First-principles data

## Sn₅CdTe₂S₄ [C2/m, monoclinic]
DFT-LDA results
remark: doubtful: it includes the strain energy of another functional's geometry
heat of formation: -0.38 eV per atom

## CdK₂GeSe₂S₂ [C2, monoclinic]
PET-OMat-S (machine-learned potential) results
transverse elastic wave velocity in the polycrystal: 1.697 km/s
Debye temperature (elastic): 186.5 K

## BaMg2Au [Cmcm], (001) surface, 8.4 Å film
DFT (PBEsol) results
E_vac − EF: 3.19 eV

## Zr₄CO [Pnc2, orthorhombic], neutral oxygen vacancy defect (VO), 24 atoms per supercell
DFT-LDA results
average DOS within approximately ±0.4 eV of the Fermi level: 0.814 states/eV per atom

## Al₃Co₂RhHf₃, film, in (101̄0) orientation,, about 12 Å thick, orientation given in the ordered crystal's axes, with zirconium in place of the outermost hafnium
HSE06 hybrid DFT results
E_vac − EF: 3.88 eV

## KBiSSe [R3m], neutral S-on-Se antisite, 28-atom cell, from the pure elements
SG4 results
remark: doubtful: it includes the strain energy of another functional's geometry
ΔEf: 0.05 eV

## In₁₂NiCo [I4/mmm, tetragonal]
BEEF-vdW results
remark: doubtful: it includes the strain energy of another functional's geometry
heat of formation: 0.07 eV per atom

## Hf3Rh2NiGa2Al [Cm], neutral Hf vacancy (site 2 of 2), 27-atom cell
DFT (PBEsol) results
average DOS within approximately ±0.4 eV of the Fermi level: 0.580 states/eV per atom

## W4SnS10 [Cm], sheet, 1 layer
HISS results
electron affinity: 5.68 eV

## Zn₃Mg₅ [P6₃/mcm, hexagonal], neutral interstitial helium (Heᵢ), 32 atoms per supercell, pure elements as reference
PET-MAD-S 1.6 (machine-learned potential) results
ΔEf: 1.45 eV

## Zn₄B₆O₁₃ [I4̄3m, cubic], gallium on the zinc site (GaZn), 1 in every 8 substituted
r2SCAN meta-GGA results
M_tot per cell: 1 μB
maximum local spin moment: 0.179 μB

## Y6RhZn [C2/m], Ag substituting for Zn, 1 in 4
r2SCAN meta-GGA results
unit cell dimension a: 7.011 angstrom
cell length b: 7.008 angstrom
c-axis length: 9.661 angstrom
mean dopant-site bond length (CN = 8): 3.028 angstrom
per-atom volume change ΔV/V0: 0.254 %

## Ag₅Pd₂ [C2/m, monoclinic]
SOGGA results
average DOS within approximately ±0.4 eV of the Fermi level: 0.286 states/eV per atom

## AuLiH₂ [R3̄m, rhombohedral], (112̄0) slab, slab thickness = 4.7 Å
r²SCAN+D3(BJ)-ATM results
electron affinity: 3.24 eV

## Pt₂La₅ [C2/c, monoclinic], (001) slab, slab thickness = 10.8 Å
r2SCAN meta-GGA results
avg. NN distance rNN: 2.895 angstrom
film thickness (nucleus to nucleus): 9.443 angstrom
closest atom–atom distance: 2.779 angstrom

## ZnMgSe₂ [Cm, monoclinic]
HSE06 hybrid DFT results
electron effective mass m*: 0.17 m_0

## InTlCl₆ [C2, monoclinic]
HSE06+D3 results
B0: 9 GPa

## YAG (Y3Al5O12) [Ia-3d], Hf substituting for Y, 1 in 12
DFT (PBEsol) results
remark: doubtful: the moment doesn't fit the electron count, so bands are partly filled on this k-mesh
calculated maximum gap around the Fermi energy: 4.215 eV
calculated energy gap between occupied and unoccupied states: 0.000 eV
measured: undoped Y3Al5O12 (Ia-3d): optical gap = 6.9 eV (295 K, host exciton peak)

## TaVCr4Mo2 [P-4m2]
r2SCAN meta-GGA results
average DOS within approximately ±0.4 eV of the Fermi level: 0.599 states/eV per atom

## Si₈GeCSn₆ [Cm, monoclinic]
r2SCAN meta-GGA results
average DOS within approximately ±0.4 eV of the Fermi level: 0.087 states/eV per atom
formation energy referenced to the P3m1 phases of Si₄GeSn₃ and Si₄CSn₃: -3.831 meV per atom

## In₅Rh [I4/mcm, tetragonal], neutral indium vacancy defect (VIn) (9-fold site), indium-rich, 24 atoms/cell
r²SCAN+SOC results
remark: doubtful
ΔEf: 0.34 eV

## Sc2HfN2 [R-3m]
r²SCAN+rVV10+SOC results
average DOS within approximately ±0.4 eV of the Fermi level: 0.525 states/eV per atom

## Ru₂MoNb₃ [Cmmm, orthorhombic]
DFT-LDA results
remark: doubtful: it includes the strain energy of another functional's geometry
heat of formation: -0.20 eV per atom

## Sn₂ScBa₃O₉ [P3̄m1, trigonal], germanium on the tin site (GeSn), 1 in every 6 substituted
HSE06 hybrid DFT results
substitution energy: 0.15 eV

## Mo₃S₂SeTe₃ [Cm, monoclinic]
HSE06 hybrid DFT results
calculated minimum direct band gap: 1.702 eV

## SnLaZn [I4/mmm, tetragonal]
HSE06 hybrid DFT results
B0: 58 GPa

## In3Ga3STe5 [Cm], sheet, 2 layers
HSE06+D3(BJ) results
remark: doubtful
ionization energy: 5.45 eV

## MgGe₂I₆ [P1̄, triclinic], neutral magnesium interstitial (Mgᵢ), 36 atoms per supercell, pure elements as reference
rVV10 results
ΔEf: 0.44 eV

## MnVZr₂Ge₂ [P4̄m2, tetragonal], (001) slab, slab thickness = 21.2 Å
DFT (PBEsol) results
remark: doubtful
avg. NN distance rNN: 2.590 angstrom
film thickness (nucleus to nucleus): 18.72 angstrom
closest atom–atom distance: 2.525 angstrom

## delta-GaSe, aluminum on the gallium site (AlGa) (site 2 of 4), 1 in every 24 substituted
DD-RSH-CAM results
calculated maximum gap around the Fermi energy: 2.123 eV
calculated energy gap between occupied and unoccupied states: 2.123 eV
measured: GaSe (P63mc): band gap = 2.3 eV (film, 3 layers, 77 K, scanning tunnelling spectroscopy)

## Co₃Si [I4/mcm, tetragonal], (101) slab, slab thickness = 6.0 Å
r2SCAN meta-GGA results
calculated band gap Eg: 0.00 eV
measured: bulk Co3Si (phase not stated): band gap = 0 eV (metallic, no gap)

## Cu₂NiRh [C2/m, monoclinic], (010) slab, slab thickness = 5.1 Å
r2SCAN meta-GGA results
remark: doubtful
E_vac − EF: 4.45 eV